Computed values

r2SCAN+rVV10 predicts that rhombohedral PtPbBr$_{6}$ (R-3) has a volume of 29.5 Å³ per atom.
r2SCAN gives cubic AlNi$_{2}$Lu (F-43m) a volume of 15.0 Å³ per atom.
r2SCAN predicts that CuZrCl6 (C2) has a volume of 27.0 Å³ per atom.
PBE gives orthorhombic SnHgBaS$_{4}$ (Ama2) a volume of 29.3 Å³ per atom. In experiments on SnHgBaS4 (Pnn2), the volume is 27.66 Å³/atom (diffraction).
HSE06+D3 gives infinite-layer SrCuO2 (P4/mmm) a volume of 12.7 Å³ per atom.
r2SCAN gives monoclinic RbSbO$_{2}$ (C2/c) a volume of 21.1 Å³ per atom.
r2SCAN+rVV10 predicts that orthorhombic Bi$_{2}$LaRb$_{3}$ (Ibam) has a volume of 50.1 Å³ per atom.
r2SCAN gives SrEuRu4As4 (P4/mmm) a volume of 19.4 Å³ per atom.
r2SCAN gives tetragonal MnLiAs (P4/nmm) a volume of 16.0 Å³ per atom. In the lab, it shows a volume of 18.72 Å³/atom (diffraction).
r2SCAN predicts that Ni2CoGa (I4/mmm) has a volume of 11.2 Å³ per atom.
LAK predicts that KMgP (P4/nmm) has a volume of 24.6 Å³ per atom.
r2SCAN predicts that tetragonal Ni$_{2}$USi$_{3}$ (I4/mmm) has a volume of 15.1 Å³ per atom.